With DFT-r2SCAN, we obtain for GeSi7C8 [P3m1, no. 156] a directional harmonic mean hole mass ⟨1/mh*⟩⁻¹ of 0.592 m_0.

With MACE-MPA-0 (machine-learned potential), we obtain for SnHfPb2O6 [P4/m, no. 83] a ΔHf of -2.12 eV/atom.

Calculations on SnPb4Se5 [I4/mmm, no. 139] (-1% biaxial strain in the (001) plane) with DFT-PBE yield a mean atomic volume of 29.1 Å^3/atom.

Calculations on ZrHfSiGeO8 [I-4, no. 82] (+1.12% shear strain between [110] and [001]) with DFT-PBE yield a calculated energy gap of 4.05 eV.

Calculations on SnSi5C6 [P3m1, no. 156] (-4.5% uniaxial strain along [0001]) with HSEsol yield a calculated energy gap of 1.54 eV.

Calculations on Sn2TiS3Se3 [P3m1, no. 156] with vdW-DF-cx yield a calculated energy gap of 0.22 eV.

With PBE+U, we obtain for Ni2Tl2Si2O7 [Ama2, no. 40] a mean atomic volume of 14.7 Å^3/atom.

With PET-MAD-S 1.6+D3(BJ) (machine-learned potential), we obtain for Mo2W2S3Te5 [Pm, no. 6] a mean atomic volume of 23.1 Å^3/atom.

With optB86b-vdW, we obtain for Ta2RuAlPb4O12 [I4/mmm, no. 139] (remark: doubtful) a mean density of states in a window of roughly ±0.4 eV centred on EF of 0.201 states/eV per atom and a spin polarization near the Fermi level of -63.29 %.

Calculations on CuAgF2 [P4/mmm, no. 123] with SevenNet-l3i5 (machine-learned potential) yield a ΔHf of -0.88 eV/atom.

Calculations on PtPdSi [F-43m] (on the lattice of PtCoSi) with DFT-PBEsol yield an elastic modulus C44 of 76.89 GPa, a ν (Hill average) of 0.407, a longitudinal wave velocity of the polycrystalline aggregate of 5.752 km/s, a polycrystalline shear wave velocity of 2.281 km/s and a Debye temperature (elastic) of 323.2 K.

With DFT-PBE, we obtain for Al7Co3Ti6 [Pmm2, no. 25] (at 10 GPa) a mean atomic volume of 13.8 Å^3/atom.

Calculations on delta-WN [P-6m2] with LAK yield a calculated energy gap of 0.00 eV.

With CHGNet 0.3.0+D3(BJ) (machine-learned potential), we obtain for silver bismuth sulphide [R-3m, no. 166] (+1.2% uniaxial strain along [11-20]) a mean atomic volume of 21.3 Å^3/atom. In experiments on unstrained AgBiS2 (P-3m1), the volume is 22.79 Å³/atom (diffraction).

With DFT-PBEsol, we obtain for PbCu2SiO6 [R3, no. 146] a ΔHf of -1.20 eV/atom.

With DFT-PBE, we obtain for copper indium oxide [P4mm, no. 99] a length of lattice vector a of 4.012 Å, a unit-cell edge length c of 3.319 Å, a crystallographic density Dx of 6.539 g/cc and a mean nearest-neighbor separation of 2.077 Å.

With DFT-PBEsol, we obtain for MnIr [P4/mmm, no. 123] (+3% uniaxial strain along [110]) (remark: doubtful) a net magnetization of 0.52 Bohr magnetons per atom.

With SCAN, we obtain for alpha-quartz SiO2 [P3221] a ΔE relative to P213 of -10.95 meV/atom.

Calculations on SiGe [P3m1, no. 156] (+1% biaxial strain in the (0001) plane) with Tersoff (force field) yield a lowest Γ-point phonon frequency excluding acoustic modes (imaginary reported as negative) of 76.66 1/cm.

With DFT-PBEsol, we obtain for MoCoSr2O6 [Fm-3m, no. 225] a crystallographic density Dx of 5.902 g/cc, a mean nearest-neighbor separation of 2.094 Å, a length of lattice vector a of 7.827 Å and an average distance from the Co site to its 6 nearest neighbors of 1.999 Å.

Calculations on cubic barium metatitanate [Pm-3m, no. 221] (-1.6% biaxial strain in the (001) plane) with revPBE yield a mean atomic volume of 13.0 Å^3/atom. In the lab, unstrained BaTiO3 (Pm-3m) shows a volume of 12.86 Å³/atom (diffraction).

With DFT-r2SCAN, we obtain for beta′-RuTa (started as Cmmm) a mean atomic volume of 15.8 Å^3/atom. As measured, it has a volume of 15.79 Å³/atom (diffraction).

With DFT (LDA), we obtain for Hf4SO7 [P1] (+2% uniaxial strain along [010]) a me* of 1.58 m_0.

With vdW-DF2, we obtain for NiO2 [I4/m] a calculated energy gap of 0.35 eV.